compound & space group & system & measured & theory & mean atomic volume [Å³ per atom] \\
\hline
Rh5Zn & P4/mmm & - & - & r²SCAN+D3(BJ)-ATM & 13.6 \\
La2Ag3AuSi4 & C222 & - & - & PET-MAD-S 1.6 (machine-learned potential) & 19.5 \\
Ag2ZnSiSe4 & I-4 & - & - & MS-PBEl & 24.5 \\
MgCd2Hg2Te5 & R3m & ε_biax = +1% in the (0001) plane & - & r2SCAN meta-GGA & 35.5 \\
Ru2GeZn & P4/mmm & - & - & r²SCAN+rVV10 & 13.3 \\
Si & Ia-3 & +3% uniaxial strain along [001] & unstrained Si (Ia-3): volume 18.26 Å³/atom (diffraction) & modified Tersoff (force field) & 18.2 \\
InAl4SbAs4 & Imm2 & ε_biax = +0.5% in the (001) plane & - & PET-OMat-S (machine-learned potential) & 26.1 \\
Ba2AuTlO4 & P4/mmm & - & - & MACE-MPA-0 (machine-learned potential) & 20.4 \\